Computed values

[rev-vdW-DF2] ordered Sn0.75Si0.75Ge0.5C in P3m1, +0.5% strain applied along the [1-100] axis: volume = 16.9 Å³ per atom
[MACE-MPA-0 (machine-learned potential)] Ge7Se6Te in C2/m, pressure: 1.5 GPa: volume = 22.7 Å³ per atom
[PBE+D3(BJ)] rock salt lithium chloride, under biaxial strain of -2% in the (001) plane: volume = 15.5 Å³ per atom [expt.: unstrained LiCl (Fm-3m): volume = 17.00 Å³/atom (diffraction)]
[PET-MAD-S 1.6 (machine-learned potential)] ordered Hg0.5Zn0.5Cl2, freestanding sheet: mean in-plane Young's modulus of the sheet = 11.11 N/m
[DFT (PBE)] ordered Sn0.5Ge0.5SSe, freestanding sheet (remark: doubtful): ionization potential = 6.21 eV
[PW91] Si in Pm-3m, +1% biaxial strain in the (111) plane: computed band gap = 0.00 eV [expt.: Si (Fd-3m): band gap = 1.14 eV (undoped)]
[DFT (PBE)] Cu2InGaO4 in P-3m1 (remark: doubtful): hole mass (harmonic mean over directions) = 3.123 m_e
[PBE0@PBE] AlN in P63/mmc, started as NiAs type: computed smallest direct gap = 7.230 eV [expt.: AlN (F-43m): smallest direct gap = 5.93 eV (film, spectroscopic ellipsometry)]
[DFT-LDA] ordered AlAs0.5Sb0.5 in R3m: formation energy = -0.30 eV per atom
[DFT (PBE)] ordered In0.5Ga0.5As0.5Sb0.5 in R3m: lattice constant a = 4.385 Å, lattice constant c = 21.68 Å, density = 5.259 g/cm³, mean distance to the nearest neighbour = 2.655 Å, shortest distance from As to its first shell of neighbours = 2.630 Å, longest distance from As to its first shell of neighbours = 2.671 Å
[HSE06@PBE] GaSbSe2Te, freestanding sheet, biaxially strained in plane by +1.5% (remark: doubtful): electron affinity = 5.09 eV
[AM05] MoNbTa2P4 in P3m1, under biaxial strain of +4.5% in the (0001) plane, other dimensions fixed: density of states within about 0.2 eV of the Fermi level = 0.320 states/eV per atom, energy relative to the unstrained cell = 74.08 meV/atom, mean in-plane stress, positive in tension = 16.08 GPa